Calculated properties

ZrMo2C (No. 194) by PBEsol → ΔH_f -0.08 eV/atom
gallium (No. 63), under an applied pressure of 3 GPa by HSE06 (remark: doubtful: it relaxed to a cell whose proportions differ from the given one's by over 8%) → average volume per atom 17.7 Å3/atom [expt.: Ga (Cmcm) at ambient pressure: volume = 18.68 Å³/atom (257 K, diffraction)]
CoPt3 (C2/m) by HSE12s → average volume per atom 14.8 Å3/atom [expt.: CoPt3 (Pm-3m): volume = 14.06 Å³/atom (diffraction)]
Heusler ScCo2Sn by HSE06 (remark: doubtful; without LO-TO splitting) → highest optical phonon frequency at Γ 260 cm^-1
VSn2S2Se4 (P3m1), on the lattice of TaSn2S2Se4 by r2SCAN+rVV10 → softest optical mode frequency at q = 0 (negative if unstable) -181.0 cm^-1
Hg5ZnS5Te (No. 8) by r2SCAN → ΔH_f -0.26 eV/atom
molybdenum(VI) oxide (No. 9) by r2SCAN → average volume per atom 13.7 Å3/atom [expt.: MoO3 (Pnma): volume = 12.69 Å³/atom (diffraction)]
D022 vanadium trialuminide (No. 139), +1.6% [100] uniaxial strain, lateral dimensions fixed by r2SCAN → softest optical mode frequency at q = 0 (negative if unstable) 224.7 cm^-1
B1 indium(III) nitride by LDA → average volume per atom 12.2 Å3/atom [expt.: InN (P63mc): volume = 15.39 Å³/atom (diffraction)]
Ag3TiF7 (R3m) by TASK (remark: doubtful) → hole effective mass (harmonic mean over directions) 4.307 m0
NaLiZnPbSe4 (No. 7) by LDA → calculated bandgap energy 0.68 eV
MgHg2ZnS4 (R3m) by PET-OMat-S (machine-learned potential) → compression modulus 55 GPa
ordered Mg0.5Cd0.25Zn0.25Se0.25S0.75 (No. 8) by r2SCAN+D3(BJ) → ΔH_f -1.27 eV/atom
LiSe8 (C2) by HSE06 → near-Fermi-level density of states (DOS, window half-width ≈ 0.2 eV) 0.206 states/eV per atom
tetradymite-type Bi2Te2Se, uniaxial strain ε = -1.5% along [1-100] by LDA → average volume per atom 31.0 Å3/atom
TaCoIrAl (Pmmm), on the lattice of TaRuIrAl by r2SCAN → net magnetic moment μ 0.38 μB/atom